Relaxed structures from a DFT study of Se on Te's site in ZnTe (F-43m)

They can include metastable forms and reference structures, such as a clean host or a free molecule. Learned potentials proposed many of the starting structures, and made any amorphous part.

A periodic cell (SeTe26Zn27), relaxed in r2SCAN+rVV10:
54
Lattice="9.1221 0 -9.1221 0 9.1221 -9.1221 9.1221 9.1221 0" pbc="T T T"
Zn 9.2 9.204 -18.169
Zn 12.088 12.097 -18.166
Se 10.642 10.638 -16.723
Te 13.666 13.662 -16.73
Te 16.744 16.74 -16.729
Zn 12.091 9.204 -15.275
Zn 9.196 12.099 -15.274
Zn 9.122 6.091 -15.202
Zn 6.089 9.127 -15.203
Zn 15.201 12.171 -15.201
Zn 12.167 15.206 -15.202
Te 10.646 7.619 -13.703
Te 7.622 10.647 -13.704
Te 13.666 10.637 -13.702
Te 10.639 13.664 -13.702
Te 16.726 13.681 -13.684
Te 13.685 16.723 -13.685
Zn 9.123 3.048 -12.157
Zn 6.084 6.087 -12.163
Zn 12.163 6.089 -12.163
Zn 3.047 9.127 -12.157
Zn 9.123 9.128 -12.168
Zn 12.168 12.172 -12.167
Te 10.649 4.541 -10.625
Te 7.603 7.6 -10.645
Te 13.683 7.601 -10.642
Te 4.541 10.647 -10.621
Te 10.644 10.641 -10.647
Te 16.743 10.634 -10.626
Te 7.604 13.679 -10.643
Te 13.684 13.682 -10.642
Te 10.639 16.74 -10.625
Zn 6.088 3.048 -9.124
Zn 3.044 6.091 -9.123
Zn 9.122 6.082 -9.124
Zn 15.207 6.088 -9.121
Zn 6.08 9.127 -9.126
Zn 12.163 9.132 -9.119
Zn 9.125 12.166 -9.119
Te 7.621 4.541 -7.598
Te 4.541 7.622 -7.6
Te 10.643 7.597 -7.604
Te 7.599 10.639 -7.603
Te 13.687 10.641 -7.603
Te 10.644 13.683 -7.603
Zn 3.041 3.045 -6.083
Zn 6.08 6.09 -6.085
Zn 9.129 9.132 -6.085
Te 4.561 4.559 -4.564
Te 7.604 7.602 -4.566
Te 10.645 10.64 -4.558
Zn 6.081 3.043 -3.04
Zn 9.125 6.09 -3.041
Zn 6.085 9.127 -3.042

A periodic cell (SeTe26Zn27, charge -2), relaxed in r2SCAN+rVV10:
54
Lattice="9.1221 0 -9.1221 0 9.1221 -9.1221 9.1221 9.1221 0" pbc="T T T"
Zn 9.23 9.199 -18.161
Zn 12.087 12.044 -18.181
Se 10.658 10.631 -16.75
Te 13.66 13.688 -16.758
Te 16.75 16.746 -16.742
Zn 12.053 9.191 -15.337
Zn 9.21 12.032 -15.32
Zn 9.135 6.119 -15.193
Zn 6.123 9.138 -15.187
Zn 15.184 12.199 -15.221
Te 10.663 7.646 -13.696
Te 13.662 10.65 -13.725
Te 7.648 10.665 -13.698
Te 10.63 13.679 -13.731
Te 16.741 13.682 -13.685
Te 13.696 16.728 -13.686
Zn 6.098 6.092 -12.157
Zn 12.124 6.074 -12.191
Zn 9.112 9.123 -12.181
Zn 15.195 9.15 -12.187
Zn 12.161 12.192 -12.201
Zn 9.144 3.067 -12.123
Zn 3.073 9.138 -12.135
Te 13.678 7.616 -10.666
Te 10.647 10.66 -10.655
Te 7.594 13.706 -10.67
Te 10.678 4.557 -10.598
Te 7.621 7.606 -10.634
Te 16.748 10.62 -10.631
Te 4.571 10.666 -10.621
Te 13.697 13.674 -10.64
Te 10.643 16.737 -10.637
Zn 6.132 3.061 -9.11
Zn 3.067 6.112 -9.123
Zn 9.124 6.071 -9.128
Zn 15.209 6.106 -9.13
Zn 6.076 9.127 -9.144
Zn 12.176 9.149 -9.132
Zn 9.119 12.2 -9.142
Te 7.661 4.552 -7.577
Te 4.566 7.64 -7.599
Te 10.648 7.625 -7.606
Te 13.706 10.65 -7.595
Te 7.605 10.663 -7.612
Te 10.656 13.697 -7.601
Zn 3.063 3.063 -6.069
Zn 6.066 6.069 -6.131
Zn 12.172 6.089 -6.089
Zn 9.124 9.151 -6.079
Te 4.581 4.586 -4.552
Te 7.594 7.612 -4.58
Te 10.658 10.652 -4.546
Zn 6.077 3.009 -3.071
Zn 9.136 6.098 -3.061

A periodic cell (SeTe26Zn27, charge -1, net moment 1 μB), relaxed in r2SCAN+rVV10:
54
Lattice="9.1221 0 -9.1221 0 9.1221 -9.1221 9.1221 9.1221 0" pbc="T T T"
Zn 9.214 9.203 -18.153
Zn 12.075 12.058 -18.167
Zn 15.207 15.21 -18.237
Se 10.643 10.629 -16.724
Te 13.658 13.667 -16.741
Te 16.742 16.739 -16.73
Zn 12.068 9.199 -15.3
Zn 9.198 12.059 -15.292
Zn 9.127 6.102 -15.195
Zn 6.103 9.131 -15.19
Zn 15.189 12.179 -15.208
Zn 12.168 15.201 -15.202
Te 10.651 7.627 -13.696
Te 13.663 10.637 -13.706
Te 7.627 10.653 -13.697
Te 10.629 13.668 -13.711
Te 16.729 13.678 -13.682
Te 13.685 16.723 -13.684
Zn 6.086 6.088 -12.16
Zn 12.141 6.079 -12.174
Zn 9.112 9.123 -12.178
Zn 15.204 9.136 -12.167
Zn 6.074 12.136 -12.171
Zn 12.161 12.179 -12.179
Zn 9.132 3.057 -12.139
Zn 3.057 9.131 -12.142
Te 7.594 13.685 -10.654
Te 10.661 4.546 -10.61
Te 7.606 7.6 -10.64
Te 13.68 7.602 -10.649
Te 10.641 10.644 -10.649
Te 16.745 10.629 -10.622
Te 4.548 10.653 -10.617
Te 13.686 13.677 -10.639
Te 10.637 16.739 -10.626
Zn 6.106 3.056 -9.113
Zn 3.051 6.102 -9.12
Zn 9.117 6.072 -9.129
Zn 6.069 9.123 -9.135
Zn 12.167 9.135 -9.123
Zn 9.119 12.177 -9.127
Te 7.635 4.546 -7.585
Te 4.549 7.628 -7.596
Te 10.642 7.604 -7.605
Te 7.598 10.644 -7.606
Te 13.692 10.644 -7.597
Te 10.646 13.685 -7.6
Zn 3.051 3.054 -6.072
Zn 6.07 6.079 -6.106
Zn 9.125 9.136 -6.08
Te 4.569 4.568 -4.554
Te 7.598 7.602 -4.569
Te 10.649 10.643 -4.552
Zn 9.132 6.089 -3.041

A periodic cell (SeTe63Zn64), relaxed in r2SCAN+rVV10:
128
Lattice="-12.1628 0 12.1628 0 12.1628 12.1628 -12.1628 12.1628 0" pbc="T T T"
Zn -3.039 3.041 0
Zn -6.082 6.084 0
Zn -9.124 9.126 0
Zn -3.039 0.001 3.039
Zn -6.083 3.042 3.04
Zn -12.163 9.126 3.04
Te -10.643 10.668 4.532
Te -13.656 13.679 4.532
Te -4.562 4.558 4.56
Te -7.605 7.599 4.559
Zn -6.082 0.002 6.081
Zn -9.123 3.042 6.08
Zn -3.027 3.038 6.066
Zn -12.164 6.084 6.081
Zn -6.083 6.085 6.081
Zn -15.204 9.124 6.082
Zn -9.127 9.138 6.066
Zn -3.041 9.124 6.082
Zn -12.163 12.165 6.077
Zn -9.122 15.205 6.081
Te -7.604 4.558 7.601
Te -10.64 7.6 7.603
Te -4.561 7.6 7.602
Te -13.682 10.643 7.599
Te -7.604 10.643 7.603
Te -16.724 13.685 7.603
Te -10.643 13.681 7.604
Te -13.681 16.721 7.602
Zn -9.124 0.002 9.124
Zn -12.164 3.041 9.125
Zn -6.098 3.038 9.137
Zn -15.204 6.084 9.122
Zn -9.128 6.067 9.137
Zn -3.041 6.084 9.123
Zn -18.244 9.124 9.122
Zn -12.165 9.125 9.122
Zn -6.081 9.124 9.122
Zn -15.204 12.163 9.122
Zn -9.124 12.167 9.124
Zn -12.161 15.205 9.124
Zn -6.083 15.206 9.123
Zn -9.122 18.245 9.123
Te -13.682 7.598 10.644
Te -7.604 7.601 10.645
Te -16.728 10.643 10.645
Te -10.644 10.641 10.643
Te -4.562 10.644 10.645
Te -13.683 13.681 10.643
Te -7.602 13.683 10.643
Te -16.724 16.721 10.645
Te -10.642 16.723 10.644
Te -13.681 19.764 10.645
Te -10.645 4.527 10.673
Te -19.795 13.678 10.671
Zn -12.164 6.08 12.163
Zn -15.204 9.125 12.161
Zn -9.124 9.126 12.165
Zn -3.028 9.139 12.168
Zn -24.244 12.245 12.244
Zn -18.249 12.165 12.163
Zn -12.163 12.166 12.163
Zn -6.083 12.167 12.164
Zn -21.365 15.124 12.242
Zn -15.202 15.205 12.165
Zn -9.123 15.205 12.162
Zn -18.261 18.231 12.17
Zn -12.162 18.247 12.164
Te -13.654 4.528 13.682
Te -16.723 7.6 13.686
Te -10.643 7.602 13.683
Te -13.683 10.641 13.682
Te -7.602 10.642 13.684
Te -19.794 10.667 13.683
Se -22.806 13.68 13.684
Te -16.721 13.681 13.683
Te -10.642 13.682 13.684
Te -4.563 13.682 13.684
Te -19.796 16.69 13.686
Te -13.682 16.723 13.684
Te -7.602 16.722 13.682
Te -16.724 19.762 13.681
Te -10.642 19.761 13.684
Te -13.655 22.831 13.684
Zn -21.365 12.243 15.123
Zn -24.248 15.127 15.128
Zn -15.19 6.067 15.198
Zn -9.122 6.082 15.203
Zn -18.26 9.138 15.199
Zn -12.161 9.126 15.203
Zn -6.083 9.125 15.204
Zn -15.202 12.167 15.203
Zn -9.123 12.164 15.203
Zn -18.246 15.204 15.204
Zn -12.164 15.205 15.203
Zn -15.203 18.244 15.204
Zn -9.124 18.244 15.202
Te -13.681 7.6 16.722
Te -16.723 10.643 16.722
Te -10.642 10.642 16.724
Te -19.795 13.682 16.694
Te -13.682 13.683 16.724
Te -7.603 13.68 16.723
Te -22.802 16.691 16.694
Te -16.727 16.722 16.723
Te -10.644 16.722 16.724
Te -19.766 19.761 16.723
Te -13.682 19.765 16.723
Te -16.722 22.805 16.724
Zn -9.122 9.125 18.243
Zn -18.259 12.171 18.23
Zn -12.161 12.167 18.244
Zn -15.203 15.206 18.242
Zn -24.319 18.232 18.228
Zn -18.244 18.248 18.244
Te -13.681 10.644 19.764
Te -16.724 13.68 19.765
Te -10.642 13.682 19.762
Te -19.765 16.722 19.762
Te -13.682 16.721 19.767
Te -22.807 19.763 19.765
Te -16.724 19.764 19.765
Te -19.766 22.805 19.767
Zn -12.158 9.139 21.298
Zn -15.189 12.169 21.299
Te -13.654 13.68 22.836
Te -16.722 16.721 22.807
Te -19.766 19.766 22.806
Te -22.806 22.831 22.834

A periodic cell (SeTe26Zn27), relaxed in HSE06:
54
Lattice="9.1221 0 -9.1221 0 9.1221 -9.1221 9.1221 9.1221 0" pbc="T T T"
Zn 9.2 9.204 -18.169
Zn 12.088 12.097 -18.166
Se 10.642 10.638 -16.723
Te 13.666 13.662 -16.73
Te 16.744 16.74 -16.729
Zn 12.091 9.204 -15.275
Zn 9.196 12.099 -15.274
Zn 9.122 6.091 -15.202
Zn 6.089 9.127 -15.203
Zn 15.201 12.171 -15.201
Zn 12.167 15.206 -15.202
Te 10.646 7.619 -13.703
Te 7.622 10.647 -13.704
Te 13.666 10.637 -13.702
Te 10.639 13.664 -13.702
Te 16.726 13.681 -13.684
Te 13.685 16.723 -13.685
Zn 9.123 3.048 -12.157
Zn 6.084 6.087 -12.163
Zn 12.163 6.089 -12.163
Zn 3.047 9.127 -12.157
Zn 9.123 9.128 -12.168
Zn 12.168 12.172 -12.167
Te 10.649 4.541 -10.625
Te 7.603 7.6 -10.645
Te 13.683 7.601 -10.642
Te 4.541 10.647 -10.621
Te 10.644 10.641 -10.647
Te 16.743 10.634 -10.626
Te 7.604 13.679 -10.643
Te 13.684 13.682 -10.642
Te 10.639 16.74 -10.625
Zn 6.088 3.048 -9.124
Zn 3.044 6.091 -9.123
Zn 9.122 6.082 -9.124
Zn 15.207 6.088 -9.121
Zn 6.08 9.127 -9.126
Zn 12.163 9.132 -9.119
Zn 9.125 12.166 -9.119
Te 7.621 4.541 -7.598
Te 4.541 7.622 -7.6
Te 10.643 7.597 -7.604
Te 7.599 10.639 -7.603
Te 13.687 10.641 -7.603
Te 10.644 13.683 -7.603
Zn 3.041 3.045 -6.083
Zn 6.08 6.09 -6.085
Zn 9.129 9.132 -6.085
Te 4.561 4.559 -4.564
Te 7.604 7.602 -4.566
Te 10.645 10.64 -4.558
Zn 6.081 3.043 -3.04
Zn 9.125 6.09 -3.041
Zn 6.085 9.127 -3.042

A periodic cell (SeTe26Zn27, charge -2), relaxed in HSE06:
54
Lattice="9.1221 0 -9.1221 0 9.1221 -9.1221 9.1221 9.1221 0" pbc="T T T"
Zn 9.23 9.199 -18.161
Zn 12.087 12.044 -18.181
Se 10.658 10.631 -16.75
Te 13.66 13.688 -16.758
Te 16.75 16.746 -16.742
Zn 12.053 9.191 -15.337
Zn 9.21 12.032 -15.32
Zn 9.135 6.119 -15.193
Zn 6.123 9.138 -15.187
Zn 15.184 12.199 -15.221
Te 10.663 7.646 -13.696
Te 13.662 10.65 -13.725
Te 7.648 10.665 -13.698
Te 10.63 13.679 -13.731
Te 16.741 13.682 -13.685
Te 13.696 16.728 -13.686
Zn 6.098 6.092 -12.157
Zn 12.124 6.074 -12.191
Zn 9.112 9.123 -12.181
Zn 15.195 9.15 -12.187
Zn 12.161 12.192 -12.201
Zn 9.144 3.067 -12.123
Zn 3.073 9.138 -12.135
Te 13.678 7.616 -10.666
Te 10.647 10.66 -10.655
Te 7.594 13.706 -10.67
Te 10.678 4.557 -10.598
Te 7.621 7.606 -10.634
Te 16.748 10.62 -10.631
Te 4.571 10.666 -10.621
Te 13.697 13.674 -10.64
Te 10.643 16.737 -10.637
Zn 6.132 3.061 -9.11
Zn 3.067 6.112 -9.123
Zn 9.124 6.071 -9.128
Zn 15.209 6.106 -9.13
Zn 6.076 9.127 -9.144
Zn 12.176 9.149 -9.132
Zn 9.119 12.2 -9.142
Te 7.661 4.552 -7.577
Te 4.566 7.64 -7.599
Te 10.648 7.625 -7.606
Te 13.706 10.65 -7.595
Te 7.605 10.663 -7.612
Te 10.656 13.697 -7.601
Zn 3.063 3.063 -6.069
Zn 6.066 6.069 -6.131
Zn 12.172 6.089 -6.089
Zn 9.124 9.151 -6.079
Te 4.581 4.586 -4.552
Te 7.594 7.612 -4.58
Te 10.658 10.652 -4.546
Zn 6.077 3.009 -3.071
Zn 9.136 6.098 -3.061

A periodic cell (SeTe26Zn27, charge -1, net moment 1 μB), relaxed in HSE06:
54
Lattice="9.1221 0 -9.1221 0 9.1221 -9.1221 9.1221 9.1221 0" pbc="T T T"
Zn 9.214 9.203 -18.153
Zn 12.075 12.058 -18.167
Zn 15.207 15.21 -18.237
Se 10.643 10.629 -16.724
Te 13.658 13.667 -16.741
Te 16.742 16.739 -16.73
Zn 12.068 9.199 -15.3
Zn 9.198 12.059 -15.292
Zn 9.127 6.102 -15.195
Zn 6.103 9.131 -15.19
Zn 15.189 12.179 -15.208
Zn 12.168 15.201 -15.202
Te 10.651 7.627 -13.696
Te 13.663 10.637 -13.706
Te 7.627 10.653 -13.697
Te 10.629 13.668 -13.711
Te 16.729 13.678 -13.682
Te 13.685 16.723 -13.684
Zn 6.086 6.088 -12.16
Zn 12.141 6.079 -12.174
Zn 9.112 9.123 -12.178
Zn 15.204 9.136 -12.167
Zn 6.074 12.136 -12.171
Zn 12.161 12.179 -12.179
Zn 9.132 3.057 -12.139
Zn 3.057 9.131 -12.142
Te 7.594 13.685 -10.654
Te 10.661 4.546 -10.61
Te 7.606 7.6 -10.64
Te 13.68 7.602 -10.649
Te 10.641 10.644 -10.649
Te 16.745 10.629 -10.622
Te 4.548 10.653 -10.617
Te 13.686 13.677 -10.639
Te 10.637 16.739 -10.626
Zn 6.106 3.056 -9.113
Zn 3.051 6.102 -9.12
Zn 9.117 6.072 -9.129
Zn 6.069 9.123 -9.135
Zn 12.167 9.135 -9.123
Zn 9.119 12.177 -9.127
Te 7.635 4.546 -7.585
Te 4.549 7.628 -7.596
Te 10.642 7.604 -7.605
Te 7.598 10.644 -7.606
Te 13.692 10.644 -7.597
Te 10.646 13.685 -7.6
Zn 3.051 3.054 -6.072
Zn 6.07 6.079 -6.106
Zn 9.125 9.136 -6.08
Te 4.569 4.568 -4.554
Te 7.598 7.602 -4.569
Te 10.649 10.643 -4.552
Zn 9.132 6.089 -3.041

A periodic cell (SeTe26Zn27), relaxed in DD-RSH-CAM:
54
Lattice="9.1221 0 -9.1221 0 9.1221 -9.1221 9.1221 9.1221 0" pbc="T T T"
Zn 9.2 9.204 -18.169
Zn 12.088 12.097 -18.166
Se 10.642 10.638 -16.723
Te 13.666 13.662 -16.73
Te 16.744 16.74 -16.729
Zn 12.091 9.204 -15.275
Zn 9.196 12.099 -15.274
Zn 9.122 6.091 -15.202
Zn 6.089 9.127 -15.203
Zn 15.201 12.171 -15.201
Zn 12.167 15.206 -15.202
Te 10.646 7.619 -13.703
Te 7.622 10.647 -13.704
Te 13.666 10.637 -13.702
Te 10.639 13.664 -13.702
Te 16.726 13.681 -13.684
Te 13.685 16.723 -13.685
Zn 9.123 3.048 -12.157
Zn 6.084 6.087 -12.163
Zn 12.163 6.089 -12.163
Zn 3.047 9.127 -12.157
Zn 9.123 9.128 -12.168
Zn 12.168 12.172 -12.167
Te 10.649 4.541 -10.625
Te 7.603 7.6 -10.645
Te 13.683 7.601 -10.642
Te 4.541 10.647 -10.621
Te 10.644 10.641 -10.647
Te 16.743 10.634 -10.626
Te 7.604 13.679 -10.643
Te 13.684 13.682 -10.642
Te 10.639 16.74 -10.625
Zn 6.088 3.048 -9.124
Zn 3.044 6.091 -9.123
Zn 9.122 6.082 -9.124
Zn 15.207 6.088 -9.121
Zn 6.08 9.127 -9.126
Zn 12.163 9.132 -9.119
Zn 9.125 12.166 -9.119
Te 7.621 4.541 -7.598
Te 4.541 7.622 -7.6
Te 10.643 7.597 -7.604
Te 7.599 10.639 -7.603
Te 13.687 10.641 -7.603
Te 10.644 13.683 -7.603
Zn 3.041 3.045 -6.083
Zn 6.08 6.09 -6.085
Zn 9.129 9.132 -6.085
Te 4.561 4.559 -4.564
Te 7.604 7.602 -4.566
Te 10.645 10.64 -4.558
Zn 6.081 3.043 -3.04
Zn 9.125 6.09 -3.041
Zn 6.085 9.127 -3.042

A periodic cell (SeTe26Zn27, charge -1, net moment 1 μB), relaxed in DD-RSH-CAM:
54
Lattice="9.1221 0 -9.1221 0 9.1221 -9.1221 9.1221 9.1221 0" pbc="T T T"
Zn 9.216 9.207 -18.15
Zn 12.072 12.037 -18.162
Zn 15.206 15.209 -18.238
Te 13.654 13.665 -16.754
Se 10.642 10.62 -16.725
Te 16.743 16.744 -16.74
Zn 12.066 9.206 -15.304
Zn 9.203 12.038 -15.297
Zn 9.124 6.106 -15.197
Zn 6.109 9.134 -15.189
Zn 15.181 12.181 -15.21
Zn 12.168 15.193 -15.202
Te 10.659 7.629 -13.7
Te 13.662 10.629 -13.706
Te 7.627 10.664 -13.698
Te 10.616 13.665 -13.715
Te 16.729 13.675 -13.683
Te 13.682 16.727 -13.685
Zn 6.085 6.088 -12.162
Zn 12.144 6.083 -12.17
Zn 9.114 9.131 -12.181
Zn 15.203 9.133 -12.167
Zn 6.076 12.128 -12.169
Zn 12.159 12.182 -12.187
Zn 9.133 3.057 -12.133
Zn 3.057 9.133 -12.136
Te 7.592 13.687 -10.657
Te 10.672 4.544 -10.609
Te 7.608 7.602 -10.639
Te 13.682 7.602 -10.647
Te 10.643 10.648 -10.65
Te 16.745 10.621 -10.623
Te 4.547 10.663 -10.618
Te 13.685 13.675 -10.639
Te 10.627 16.744 -10.625
Zn 6.112 3.056 -9.113
Zn 3.049 6.106 -9.123
Zn 9.122 6.069 -9.123
Zn 6.067 9.131 -9.132
Zn 12.168 9.135 -9.124
Zn 9.116 12.181 -9.131
Te 7.636 4.544 -7.573
Te 4.545 7.628 -7.589
Te 10.646 7.603 -7.601
Te 7.598 10.649 -7.604
Te 13.695 10.644 -7.598
Te 10.645 13.688 -7.601
Zn 3.052 3.055 -6.071
Zn 6.074 6.083 -6.103
Zn 9.123 9.135 -6.079
Te 4.571 4.57 -4.552
Te 7.599 7.601 -4.566
Te 10.647 10.644 -4.55
Zn 9.131 6.087 -3.042

A periodic cell (SeTe26Zn27, charge -2), relaxed in DD-RSH-CAM:
54
Lattice="9.1221 0 -9.1221 0 9.1221 -9.1221 9.1221 9.1221 0" pbc="T T T"
Zn 9.226 9.2 -18.161
Zn 12.073 12.029 -18.168
Se 10.651 10.612 -16.751
Te 13.658 13.683 -16.764
Te 16.75 16.75 -16.751
Zn 12.051 9.197 -15.34
Zn 9.22 12.016 -15.33
Zn 9.134 6.124 -15.197
Zn 6.128 9.143 -15.191
Zn 15.179 12.198 -15.218
Zn 12.173 15.203 -15.209
Te 10.667 7.648 -13.7
Te 13.662 10.638 -13.723
Te 7.651 10.673 -13.701
Te 10.621 13.672 -13.732
Te 16.744 13.681 -13.684
Te 13.696 16.735 -13.686
Zn 6.096 6.09 -12.159
Zn 12.123 6.078 -12.186
Zn 9.119 9.135 -12.183
Zn 15.194 9.141 -12.189
Zn 6.077 12.126 -12.192
Zn 12.164 12.193 -12.206
Zn 9.142 3.064 -12.118
Zn 3.068 9.142 -12.131
Te 13.68 7.611 -10.663
Te 10.652 10.668 -10.654
Te 7.592 13.706 -10.674
Te 10.683 4.552 -10.597
Te 7.623 7.605 -10.636
Te 16.747 10.608 -10.635
Te 4.565 10.673 -10.617
Te 13.696 13.675 -10.637
Te 10.632 16.744 -10.637
Zn 6.139 3.06 -9.114
Zn 3.062 6.12 -9.127
Zn 9.132 6.069 -9.12
Zn 15.208 6.101 -9.129
Zn 6.077 9.136 -9.137
Zn 12.181 9.151 -9.134
Zn 9.118 12.207 -9.143
Te 7.66 4.546 -7.572
Te 4.563 7.641 -7.595
Te 10.655 7.626 -7.604
Te 7.607 10.669 -7.608
Te 13.709 10.656 -7.598
Te 10.657 13.703 -7.601
Zn 3.064 3.068 -6.068
Zn 6.071 6.073 -6.134
Zn 9.123 9.151 -6.076
Te 4.581 4.592 -4.553
Te 7.595 7.608 -4.58
Te 10.657 10.656 -4.546
Zn 9.136 6.094 -3.063
